When antiperovskite IrMn₃N is calculated with r²SCAN, the ΔE = E(FM) − E(lowest order, noncollinear included) is 265 meV per magnetic atom. When CaAlF₅ (calcium pentafluoroaluminate) (Pnma, no. 62) (compare: mixture) is calculated with PBE, the electronic band gap at the PBE level is 7.16 eV. When ilmenite FeTiO3 (R-3) is calculated with r²SCAN, the D_calc is 4.91 g cm⁻³, the energy relative to competing phases is 28 meV/atom and the cohesive energy is 6.12 eV/atom. In the lab, FeTiO3 (R-3) shows a density of 4.7 g/cm³ (ilmenite, from specific gravity). When PbTl₆I₁₀ (P-31c, no. 163) is calculated with HSE06, on r2SCAN+rVV10's cells, the band-gap deformation potential ∂Eg/∂ln V calculated with HSE06 is 4.08 eV and the dE_g/dP (HSE06) is -209.0 meV per GPa. When HgTaBr7 (P1) is calculated with r2SCAN+D4, the formation enthalpy is -0.86 eV/atom. When DyCu2Si2 (I4/mmm) is calculated with r²SCAN, the D_calc is 7.42 g cm⁻³, the energy relative to competing phases is -121 meV/atom and the density of states at the Fermi level is 0.22 per eV per atom. We ran r²SCAN on MnHgO₃ (R-3c, no. 167) and found that its bulk elastic modulus is 205 GPa. We ran r2SCAN+U on Ni₃K₂F₁₂ (P-4m2, no. 115) and found that its average volume per atom is 13.6 Å3/atom. We ran r²SCAN on Co₂MnTmSi₂ (Pmn2₁, no. 31) (remark: 4f moments left out) and found that its net spin moment is 0.70 Bohr magnetons per atom. When Al₃CuO₆ (R3, no. 146) is calculated with PBE, the average volume per atom is 9.1 Å3/atom. When pyrargyrite Ag3SbS3 (R3c) is calculated with PBEsol, the formation enthalpy is -0.13 eV/atom. When it is measured, the formation enthalpy is -141 kJ/mol (powder, 298 K, EMF with solid electrolyte). When Co₃Fe₂Mn (P-62m, no. 189) is calculated with r²SCAN, the net spin moment is 0.96 Bohr magnetons per atom.